Within DFT (LDA), the (110) surface of MoSi2-type Ti2Pd (space group I4/mmm) (4.4 Å film) is found to have a density of states within about 0.2 eV of the Fermi level of 1.760 states/eV per atom.
Within vdW-DF-C09, a freestanding sheet of VOClBr (space group #44) (1 layer thick) is found to have a calculated band gap of 0.0 eV.
Within DFT-r2SCAN, nitrogen on the carbon site (NC) in Si$_9$C (space group #160) (1 in every 4 substituted) (remark: doubtful) is found to have a density of states within about 0.4 eV of the Fermi level of 0.097 states/eV per atom.
Within DFT (LDA), a neutral vacant magnesium site (VMg) (site 3 of 5) in Mg$_5$ZnCdSe$_7$ (space group #44) (cell size N$_{atoms}$ = 28) is found to have a calculated widest gap near the Fermi level of 0.677 eV and a calculated gap between filled and empty levels of 0.000 eV.
the (11$\bar{2}$0) ordered Cd$_{0.5}$Zn$_{0.5}$S surface (space group #156) (7.9-Å-thick slab) was studied in DFT-PBE, where its calculated band gap equals 2.1 eV.
A neutral vacant manganese site (VMn) in a sheet of MnPS$_3$ (cell size N$_{atoms}$ = 30) was studied in HSE03 (remark: not the ground state), where its net spin moment of the cell equals 23 μB and its largest spin moment on one atom equals 4.420 μB.
A neutral Cu interstitial in Li2Se (space group Immm) (under +0.5% of biaxial strain in the (110) plane, 24-atom cell, Li-rich) was studied in SevenNet-l3i5 (machine-learned potential), where its defect formation energy equals 1.8 eV.
Within PBE0@PBE, a freestanding sheet of 4H-GaSe (4 monolayers) is found to have an ionization potential of 5.9 eV. Experiment gives GaSe (P-6m2) an ionisation energy of 5.4 eV (ultraviolet photoemission in ultrahigh vacuum).
Within DFT-PBEsol, N substituting for O in rock-salt LaO (space group Fm-3m) (1 in 16) is found to have a density of states within about 0.4 eV of the Fermi level of 0.439 states/eV per atom.
KMgSb (space group #129) was studied in DFT-HSE06, where its calculated band gap equals 2.0 eV.
Within HSE06@PBE, the (001) surface of MgO (space group Fm-3m) (4.2 Å film) is found to have an electron affinity of 1.6 eV. In experiments on MgO (Fm-3m), the electron affinity is 1 eV.
Neutral tantalum on the niobium site (TaNb) in ordered Ta$_{0.5}$Nb$_{0.5}$P (space group #44) (-2% equibiaxial strain parallel to (001) ({001} of the underlying tetragonal lattice), 36-atom simulation cell, pure elements as reservoirs) was studied in DFT-PBE, where its defect formation energy equals 0.2 eV.
Within LAK, cubic K$_2$CrF$_6$ is found to have an energy of formation of -3.0 eV per atom.
Within DFT-r2SCAN, nitrogen on the oxygen site (NO) in Ba$_2$ZrTiO$_6$ (space group #225) (1 in every 24 substituted) is found to have a substitution energy of 5.7 eV.
Within DFT (LDA), sulfur on the selenium site (SSe) in rock salt PbSe (space group #225) (1 in every 16 substituted) (remark: doubtful: it includes the strain energy of another functional's geometry) is found to have a substitution energy of -0.1 eV.
the (110) SrCaPBr surface (space group #123) (6.1-Å-thick slab) was studied in DFT-PBE, where its surface energy equals 0.3 J/m².
Arsenic on the carbon site (AsC) (site 2 of 2) in Si$_2$CGe (space group #160) (1 in every 8 substituted) was studied in DFT-PBEsol, where its lattice constant a equals 3.527 Å, its mean distance from the doped site to its 4 nearest neighbours equals 2.417 Å and its change in volume per atom equals 6.202 %.
Within DFT (LDA), a neutral As-on-Nb antisite (next to 2 As and 4 P) in Nb2AsP (space group Imm2) (36-atom cell) is found to have a density of states within about 0.4 eV of the Fermi level of 0.399 states/eV per atom.
the (001) Ni$_3$Ga$_2$Sn$_2$ surface (space group #12) (9.8-Å-thick slab) was studied in DFT (LDA), where its density of states within about 0.2 eV of the Fermi level equals 0.359 states/eV per atom.
Aluminum on the tin site (AlSn) in La$_3$Sn (space group #221) (1 in every 8 substituted) was studied in PET-OMAD-S (machine-learned potential), where its substitution energy equals 1.3 eV.
the (110) L21 Co$_2$FeAl surface (6.0-Å-thick slab) was studied in WC, where its net moment equals 1.2 μB per atom.
Within DFT-HSE06, a sheet of WTe2 is found to have an ionization potential of 5.0 eV.
Within DFT-r2SCAN, MgSnGe4O6 (space group Pmm2) is found to have a hole mass (harmonic mean over directions) of 0.811 m_e.
the (0001) C40 CrSi$_2$ surface (8.4-Å-thick slab) was studied in DFT-r2SCAN, where its surface energy equals 2.0 J/m².
Pb$_3$ZrHf$_2$O$_9$ (space group #38) was studied in DFT-PBEsol, where its hole mass (harmonic mean over directions) equals 0.572 m_e.
the (11$\bar{2}$0) Mg$_2$HgZn$_2$Te$_5$ surface (space group #160) (6.8-Å-thick slab) was studied in RPBE (remark: doubtful: it includes the strain energy of another functional's geometry), where its surface energy equals 0.2 J/m².
Within DFT-r2SCAN, a neutral vacant magnesium site (VMg) in MgPb$_3$Se$_4$ (space group #166) (cell size N$_{atoms}$ = 32) is found to have a mean outward shift of the defect site's first shell of neighbours of 0.136 Å and a largest shift of a host atom of 0.152 Å.
triclinic AlAs4Ga6InP4 (space group P1, No. 1) was studied in DFT-r2SCAN (remark: doubtful), where its mean electron mass equals 0.11 electron masses.
Neutral copper on the gold site (CuAu) in AuCu$_2$ (space group #164) (cell size N$_{atoms}$ = 27) was studied in DFT-PBE, where its density of states within about 0.4 eV of the Fermi level equals 0.325 states/eV per atom.
A neutral Pb-on-Te antisite in PbCdTe2 (space group R-3m) (28-atom cell, from the pure elements) was studied in DFT (LDA), where its defect formation energy equals 1.4 eV.
Within DFT-PBE, the (010) Ba$_3$Zn$_2$As$_4$ surface (space group #12) (6.8-Å-thick slab) (remark: doubtful) is found to have a work function of 3.1 eV.
the (11$\bar{2}$0) AuNiPdSn surface (space group #156) (6.0-Å-thick slab) was studied in DFT-PBEsol, where its work function equals 4.7 eV.